Computed values

Al4As3Sb [#121] by r2SCAN+D3(BJ) → V/N 24.1 A^3/atom
zinc-blende GaAs [F-43m], +1.5% biaxial strain in the (001) plane by GGA-PBEsol (remark: doubtful) → out-of-plane strain ε⊥ for the (001) orientation -1.345 %
cubic boron monoarsenide, [111] axis strained uniaxially by +1.2% by GGA-PBEsol → V/N 13.8 A^3/atom [experiment: unstrained BAs (F-43m): volume 13.63 Å³/atom (diffraction)]
LuTiRu2 [Fm-3m] by rSCAN (remark: doubtful: it includes the strain energy of another functional's geometry) → formation enthalpy -0.57 eV/atom
CSi5 [I-4m2] by GGA-PBEsol → calculated density 2.579 g/cm3, mean NN distance 2.160 angstrom, lattice parameter a 3.569 angstrom, unit-cell edge length c 15.41 angstrom, mean bond length between the C site and its 4 nearest neighbours 2.035 angstrom
BaBe2N2 [#140], constrained to the SrBe2N2 lattice by HSE06@PBE → computed energy band gap 2.36 eV
CdCl4Tl2 [#139], constrained to the Cs2CdCl4 lattice by HSE06@PBE → computed lowest direct band-gap energy E_dir 4.468 eV
HgMgTe3Zn [#156] by GGA-PBEsol (remark: without LO-TO splitting) → highest Γ-point phonon frequency 264 cm⁻¹
Ta2VCN2 [Amm2] by GGA-PBEsol → formation enthalpy -0.95 eV/atom
CuLaS2 [#166] by MACE-MPA-0 (machine-learned potential) → V/N 30.3 A^3/atom [experiment: CuLaS2 (P21/c): volume 20.70 Å³/atom (diffraction)]
AgAl3 [#139], constrained to the CuAl3 lattice by GGA-PBEsol → computed energy band gap 0.00 eV
hcp metallic lithium by GGA-PBEsol → resistivity ρ at 300 K 10.1 μΩ·cm [experiment: Li (Im-3m): resistivity 8.55 μΩ cm (273 K, conductivity)]
C2HfTa [#123] by DFT-LDA → compression modulus 314 GPa
HfZr3N4 [P4/mmm] by GGA-PBEsol → formation enthalpy -1.92 eV/atom
calcite-type magnesium carbonate, +0.5% biaxial strain parallel to (0001) by PBE+D4 → effective mass of electrons 1.15 m0
C3HfTi2 [#139] by DFT-LDA → compression modulus 270 GPa
Al2CoCu [#225] by GGA-PBE → DOS near EF (about ±0.2 eV) 0.517 states/eV per atom, avg. Fermi velocity vF 5.523 10⁵ m/s
AlGaP2 [#115] by GGA-PBEsol → V/N 20.3 A^3/atom
C2HfTaV [#160] by SevenNet-0 (machine-learned potential) → formation enthalpy -0.62 eV/atom
Al4As3P [#215] by GGA-PBEsol → compression modulus 76 GPa
GaN2Y [#115] by HSE06 hybrid DFT → computed lowest direct band-gap energy E_dir 2.781 eV
Mg2TiSnO6 [R3] by GGA-PBEsol → Δn (ne − no) -0.214
cuprite dicopper oxide, [001] axis strained uniaxially by +1.5% by PBE+D3(BJ) → V/N 13.1 A^3/atom [experiment: unstrained Cu2O (Pn-3m): volume 12.96 Å³/atom (diffraction)]
rock-salt PbSe [Fm-3m], at 6 GPa by r2SCAN meta-GGA → lattice parameter a 5.987 angstrom, calculated density 8.856 g/cm3, mean NN distance 2.994 angstrom, shortest Pb–X distance (X in the first shell) 2.994 angstrom, distance from lead to the furthest atom in its first coordination sphere 2.994 angstrom, relative volume variation -9.012 % [experiment: PbSe (rock salt, Fm-3m) at ambient pressure: density 8.26 g/cm³; PbSe (rock-salt, Fm-3m) at ambient pressure: a = 6.12 Å (300 K)]